DFT results

Task: estimate the N12-SX result for the (001) surface of Li2TeS3 in P21/c (7.7 Å film).
Answer: calculated minimum direct band gap 1.931 eV
In the lab, bulk Li2TeS3 (P21/c) shows an optical gap of 1.95 eV (at an unstated temperature, from the optical absorption spectrum).

Q: What does DFT (r2SCAN) give for a neutral Rh-on-Sc antisite in Sc3RhPd2Ga3 in P-62m (27-atom cell)?
A: The average displacement of first-nearest-neighbor atoms away from the defect site is -0.088 angstrom and the maximum change in position of a host atom is 0.303 angstrom.

Task: estimate the hybrid DFT (HSE06) result for monoclinic Ta2Nb4As3P3 in C2.
Answer: calculated HOMO-LUMO gap 0.000 eV

Task: estimate the optB86b-vdW result for tetragonal La4AgIn in P4/mmm (remark: doubtful: it includes the strain energy of another functional's geometry).
Answer: ΔE_f -0.24 eV per atom